Calculated properties

rev-vdW-DF2 predicts that Sn$_3$SSe$_5$ [No. 156] has a calculated minimum direct energy gap of 0.719 eV. In the lab, Sn3SSe5 (alloy, P-3m1) shows an optical gap of 1.41 eV (300 K, piezoreflectance).

LDA gives Hg6S2SeTe3 [Cm] (+1% biaxial strain in the (001) plane) a maximum distance from Se to its first-shell neighbors of 2.696 Å and a strain component in the direction normal to (001) of -1.230 %.

PBE+D3(BJ) gives Bi$_3$Te$_2$Se [No. 164] (on the lattice of Bi3Te2S) a Voigt–Reuss–Hill shear modulus of 26.53 GPa, a modulus of elasticity (Hill average) of 67.35 GPa, a second-order elastic constant C$_{11}$ of 88.26 GPa, a second-order elastic constant C$_{12}$ of 25.84 GPa, a second-order elastic constant C$_{13}$ of 37.21 GPa and a second-order elastic constant C$_{33}$ of 62.93 GPa.

MACE-MPA-0 (machine-learned potential) gives CdNiPt$_2$ [No. 12] (+1% biaxial strain in the (010) plane) a strain energy of 2.390 meV per atom and a mean in-plane stress σ$_∥$ (positive = tensile) of 2.480 GPa.

PBEsol gives Fe$_3$Co [No. 123] a net magnetization of 2.3 Bohr magnetons per atom. Experiment gives Fe3Co (phase not stated) a saturation moment per atom of 2.5 μB (approximate peak value of Fe-Co alloys near this composition).

PBE predicts that YTaO4 [P-4m2] (at 7.5 GPa) has an average volume per atom of 11 A^3/atom. Measurements on YTaO4 (P2/c) at ambient pressure find a volume of 12.21 Å³/atom (diffraction).

GW (G0W0@PBE) gives ordered Sc$_{0.5}$Ga$_{0.5}$N [No. 156] a calculated band gap of 2.7 eV.

PBEsol predicts that Cu2MnSnTe4 [I-42m] (at 4 GPa) has a calculated band gap of 0.0 eV.

PET-OMat-S (machine-learned potential) predicts that V$_2$N [No. 164] has a frequency of the lowest Γ-point optical mode (negative values denote imaginary frequencies) of 198.7 cm-1.

PBEsol gives BiGaFe$_3$ [No. 166] (-0.8% biaxial strain in the (0001) plane) a net magnetization of 1.2 Bohr magnetons per atom.

PBEsol predicts that SnZrSrBaO$_6$ [No. 129] (remark: doubtful) has a hole effective mass (harmonic mean over directions) of 1.334 m₀.

PBEsol predicts that TaZr$_2$TiSi$_4$ [No. 25] has a DOS within ~0.2 eV of E$_F$ of 0.437 states/eV per atom.

r2SCAN predicts that ordered Ge$_{0.5}$Si$_{0.5}$O$_2$ [No. 109] (remark: doubtful: it includes the strain energy of another functional's geometry) has a ΔE$_f$ of -2.3 eV per atom.

r2SCAN gives Cd2MnSiO6 [Fm-3m] (remark: not the ground state) an electron band mass of 0.67 m₀.

PBE gives ZrGeO$_4$ [No. 119] (at 4 GPa) an average volume per atom of 13 A^3/atom. Experiment gives ZrGeO4 (I41/a) at ambient pressure a volume of 10.41 Å³/atom (diffraction).

PBE gives TaNbRu5Co [Immm] (-1.5% uniaxial strain along [100]) a maximum distance from Ta to its first-shell neighbors of 2.731 Å and a mean lateral strain ε$_{lat}$ of 0.448 %.